DFT results

We ran DFT (PBEsol) on SiGeO<sub>4</sub> in C222<sub>1</sub> and found that its formation energy is -2.28 eV/atom. When a freestanding sheet of In<sub>2</sub>SeS in Cm (1 layer) is calculated with MACE-MPA-0 (machine-learned potential) (remark: doubtful: it includes the strain energy of another functional's geometry), the formation energy is -0.53 eV/atom. We ran LAK on NaLiTaNbS6 in R3 (remark: doubtful: it includes the strain energy of another functional's geometry) and found that its formation energy is -1.16 eV/atom. When α-anhydrous cadmium sulfate is calculated with PBE+D3, the formation energy is -1.34 eV/atom. In experiments on it, the formation enthalpy is -933.2 kJ/mol (powder, standard thermochemical table).